monoclinic ZnPt3O4 [P2/m, No. 10] | r2SCAN | atomic volume: 12.0 A^3/atom
BaLaThCu2AuBi4 [Cc] | r2SCAN | atomic volume: 27.2 A^3/atom
orthorhombic iridium ditelluride [Pnma, No. 62] | r2SCAN | atomic volume: 24.5 A^3/atom; vs expt.: IrTe2 (C2): volume 23.77 Å³/atom (100 K, diffraction)
monoclinic Ba2LaAuO4(O2) [Pc, No. 7] | r2SCAN | atomic volume: 16.8 A^3/atom
trigonal PbCu2GeS4 [P3121, No. 152] | HSE06 | atomic volume: 21.1 A^3/atom
monoclinic calcium gallate | r2SCAN | atomic volume: 13.2 A^3/atom; vs expt.: volume 13.29 Å³/atom (diffraction)
rhombohedral In6Se7 [R-3m, No. 166] | r2SCAN | atomic volume: 25.9 A^3/atom; vs expt.: In6Se7 (P21): volume 25.55 Å³/atom (diffraction)
rhombohedral Ca3MgAlCO2N [R3m, No. 160] | HSE06 | atomic volume: 13.4 A^3/atom
monoclinic Li2CrO3 [C2/m, No. 12] | r2SCAN+U | atomic volume: 8.2 A^3/atom
tetragonal NaMgSb [P4/nmm, No. 129] | r2SCAN+rVV10 | atomic volume: 27.1 A^3/atom; vs expt.: volume 27.57 Å³/atom (diffraction)
monoclinic Cu2ZnGeTe4 [Pc, No. 7] | HSE06 | atomic volume: 27.6 A^3/atom
trigonal ZnBe2N2 [P-3m1, No. 164] | HSE06 | atomic volume: 7.6 A^3/atom
monoclinic SrCuBSe3 [P21, No. 4] | HSE06 | atomic volume: 24.5 A^3/atom
Cu5Te4 [Pmm2] | PBEsol | atomic volume: 20.2 A^3/atom
tetragonal Ti3MoC4 [I4/mmm, No. 139] | r2SCAN | atomic volume: 10.1 A^3/atom
Ge3Te4 [R-3m] | r2SCAN+rVV10 | atomic volume: 27.2 A^3/atom